monoclinic PbBi2O4 (space group C2/m)
functional: PBEsol+D3(BJ)
theoretical electronic band gap: 1.3 eV

zircon-type GdVO4, -2.4% uniaxial strain along [001]
functional: MVS
maximum local spin moment: 6.743 μB

Mn2FeSn (space group P4/mmm)
functional: MACE-MPA-0 (machine-learned potential)
volume: 15 Å³ per atom

orthorhombic CuCd2ScTe4 (space group Aem2)
functional: DFT-PBEsol
me*: 0.28 m_e

MgLa2TiO6 (space group R-3)
functional: DFT-PBEsol
me*: 2.12 m_e

SrV2O6 (space group P-31m)
functional: MACE-MPA-0 (machine-learned potential)
bulk modulus B: 93 GPa

orthorhombic MnFe3PtPd (space group Pmm2)
functional: PET-OMat-S (machine-learned potential)
remark: doubtful: the cell is unstable against strain in DFT
bulk modulus B: 254 GPa

orthorhombic PdSiS (space group Pca2_1)
functional: DFT-PBEsol
me*: 0.19 m_e

tetragonal MnPd5Sb (space group P4/mmm)
functional: DFT-r2SCAN
mean density of states in a window of roughly ±0.2 eV centred on EF: 0.289 states/eV per atom
spin polarization ratio near the Fermi energy: 34.78 %
G_VRH: 55.52 GPa
VRH-averaged elastic modulus E: 148.1 GPa
elastic constant C11: 198.1 GPa
elastic constant C12: 112.1 GPa

orthorhombic Al4CO4 (space group Cmc2_1), +0.5% uniaxial strain along [001]
functional: DFT-r2SCAN
volume: 12 Å³ per atom
expt.: unstrained Al4CO4 (Cmc21): volume 12.46 Å³/atom (diffraction)

trigonal Mn2Ga2Si (space group P-3m1), no spin
functional: DFT-PBEsol
cell length a: 3.973 Å
unit-cell edge length c: 4.958 Å
volumetric mass density: 6.795 g cm⁻³
⟨dNN⟩: 2.390 Å

monoclinic Pb3Cd3SeTe5 (space group Cm)
functional: N12
remark: doubtful: it includes the strain energy of another functional's geometry
formation energy: -0.3 eV atom⁻¹

rhombohedral RhCo4NiGa2 (space group R-3m)
functional: DFT-PBEsol
formation energy: -0.1 eV atom⁻¹

CaPbTeO6 (space group P312)
functional: DFT (LDA)
me*: 0.38 m_e

VAu2 (space group P6/mmm)
functional: DFT-PBEsol
remark: not the ground state; doubtful
elastic constant C13: 71.57 GPa
elastic constant C33: 455.0 GPa
elastic constant C44: 23.35 GPa
Poisson's ratio (Voigt–Reuss–Hill average): 0.383
longitudinal wave speed cL in a polycrystal: 4.117 km s⁻¹
transverse wave speed cT in a polycrystalline solid: 1.791 km s⁻¹

trigonal Mn3Fe2Pt (space group P3m1)
functional: DFT-r2SCAN
remark: not the ground state
volume: 14 Å³ per atom

rhombohedral In4Al3N7 (space group R3m), on the lattice of Sc4Al3N7
functional: r2SCAN+rVV10
hole effective mass (harmonic mean over directions): 0.673 m_e

La3In2Ge4 (space group C2/m)
functional: PET-OMAD-S (machine-learned potential)
G_VRH: 17.60 GPa
VRH-averaged elastic modulus E: 48.23 GPa
Poisson's ratio (Voigt–Reuss–Hill average): 0.370
longitudinal wave speed cL in a polycrystal: 3.483 km s⁻¹
transverse wave speed cT in a polycrystalline solid: 1.581 km s⁻¹
elastic-constant Debye temperature TD: 182.6 K

Ca2Ti2As2OCl2 (space group I4/mmm), -0.75% biaxial strain in the (001) plane
functional: DFT-r2SCAN
net magnetization: 0.1 μB/atom

monoclinic C8H10N2O3 (space group Cc), at 2 GPa
functional: PET-OMat-S+D3(BJ) (machine-learned potential)
volume: 8 Å³ per atom
expt.: C8H10N2O3 (Cc) at ambient pressure: volume 10.17 Å³/atom (223 K, diffraction)

hexagonal TaCu3 (space group P-6m2)
functional: DFT-r2SCAN
lowest zone-center optical phonon frequency (negative if imaginary): 70.22 cm-1

tetragonal LaFe4Al8 (space group I4/mmm), spins ferromagnetic
functional: DFT-PBEsol
volume: 15 Å³ per atom

rhombohedral SbInPAs (space group R3m), at 2 GPa
functional: SCAN
mean density of states in a window of roughly ±0.2 eV centred on EF: 0.187 states/eV per atom
Fermi-surface average of vF: 5.206 10⁵ m/s

hexagonal LiI (space group P6_3/mmc)
functional: vdW-DF-C09
elastic-constant Debye temperature TD: 211.5 K
expt.: LiI (Fm-3m): Debye temperature 200 K (from the low-temperature heat capacity)

V4CdO10 (space group Amm2), +1.5% uniaxial strain along [001]
functional: HSE12
maximum local spin moment: 0.786 μB

MgZnHg2SeTe3 (space group Amm2)
functional: DFT-HSE06
volume: 31 Å³ per atom

rhombohedral RaPtCl6 (space group R-3m), +0.75% biaxial strain in the (0001) plane
functional: SG4
photon energy at which the absorption coefficient reaches 10 μm⁻¹: 2.405 eV
reflectance at 589 nm: 21.41 %
589 nm refractive index: 2.714
extinction coefficient κ (λ = 589 nm): 0.137
193 nm refractive index: 1.787
extinction coefficient κ (λ = 193 nm): 0.325

orthorhombic Hf2C3 (space group Cmcm)
functional: DFT-r2SCAN
reflectance at 589 nm: 47.34 %
589 nm refractive index: 2.959
extinction coefficient κ (λ = 589 nm): 2.608
193 nm refractive index: 1.922
extinction coefficient κ (λ = 193 nm): 1.921

Ga2AlAs3 (space group C222)
functional: M11
theoretical minimum direct band gap: 5.524 eV

triclinic YBrClI (space group P-1), +1% uniaxial strain along [010]
functional: DFT (LDA)
me*: 1.25 m_e

orthorhombic Lu3Pb7 (space group Cmmm)
functional: DFT-PBEsol
theoretical electronic band gap: 0.0 eV

monoclinic AsS (space group C2/c), at 3 GPa
functional: rMS-RPBEl
hole effective mass (harmonic mean over directions): 0.695 m_e